compound & symmetry & case & functional & remark & largest spin moment on one atom [μB] & energy relative to the unstrained cell [meV/atom] & mean in-plane stress, positive in tension [GPa] & observed \\
\hline
Cu$_2$MnSe$_4$Si & I$\bar{4}$2m & -0.8% biaxial strain in the (001) plane & hybrid DFT (HSE06) & - & 4.550 & 0.670 & -0.631 & - \\
wolframite nickel tungstate & - & +2% biaxial strain in the (001) plane & DFT (r2SCAN) & not the ground state & 1.688 & 7.465 & 5.475 & unstrained NiWO4 (P2/c): ordered moment = 2.25 μB (single crystal, for Ni, single-crystal neutron diffraction) \\